Experimentally, Ga2Se3 (Cc) has a volume of 24.56 Å³/atom (diffraction). With LDA, we obtain for beta-Ga2Se3 (space group #9) a cell volume per atom of 23.6 Å^3/atom.
Experimentally, Ti (Im-3m) has a volume of 17.68 Å³/atom (298 K, diffraction). With PBEsol, we obtain for cubic Ti (space group #229) a cell volume per atom of 16.4 Å^3/atom.
Experiment gives unstrained Bi7Cs3Se12 (Cm) a volume of 33.29 Å³/atom (293 K, diffraction). With PET-OMat-S+D3(BJ) (machine-learned potential), we obtain for monoclinic Bi7Cs3Se12 (space group #8) (-1% uniaxial strain along [100]) a cell volume per atom of 32.7 Å^3/atom.
With PBEsol, we obtain for tetragonal ZnSrSbF (space group #129) a cell volume per atom of 21.1 Å^3/atom.
Calculations on Li18Pb5Si3 (space group P3m1) with PBE yield a cell volume per atom of 18.3 Å^3/atom.
With PET-OMat-S (machine-learned potential), we obtain for orthorhombic Zn2GaInNi4 (space group #47) a cell volume per atom of 13.0 Å^3/atom.
Calculations on orthorhombic GaB3N3P (space group #25) (at 4 GPa) with GFN1-xTB (tight binding) yield a cell volume per atom of 10.4 Å^3/atom.
With PBEsol, we obtain for tetragonal CoGe2 (space group #139) a cell volume per atom of 13.7 Å^3/atom.
Calculations on hexagonal HfTe2 (space group #194) with rev-vdW-DF2 yield a cell volume per atom of 30.2 Å^3/atom.
With PBE, we obtain for trigonal Zn2MgO3 (space group #164) (+1.5% biaxial strain in the (0001) plane) a cell volume per atom of 10.2 Å^3/atom.
Calculations on orthorhombic GeSi2O6 (space group #21) (+1% biaxial strain in the (010) plane) with SevenNet-l3i5 (machine-learned potential) yield a cell volume per atom of 15.0 Å^3/atom.
Calculations on orthorhombic Ni7PtSi4 (space group #25) with SevenNet-0 (machine-learned potential) yield a cell volume per atom of 11.6 Å^3/atom.
With PBEsol, we obtain for Ga2PAs (space group P3m1) a cell volume per atom of 21.3 Å^3/atom.
With PET-MAD-S 1.6 (machine-learned potential), we obtain for hexagonal Sn2Sr (space group #191) a cell volume per atom of 32.7 Å^3/atom.
When KI (Fm-3m) is measured, the volume is 43.78 Å³/atom (diffraction). Calculations on KI (space group Pm-3m) with PET-MAD-S 1.6 (machine-learned potential) yield a cell volume per atom of 39.3 Å^3/atom.
Calculations on orthorhombic ordered WS1.5Te0.5 (space group #26) (-2.4% uniaxial strain along [100]) with PET-OMat-S+D3(BJ) (machine-learned potential) yield a cell volume per atom of 19.2 Å^3/atom.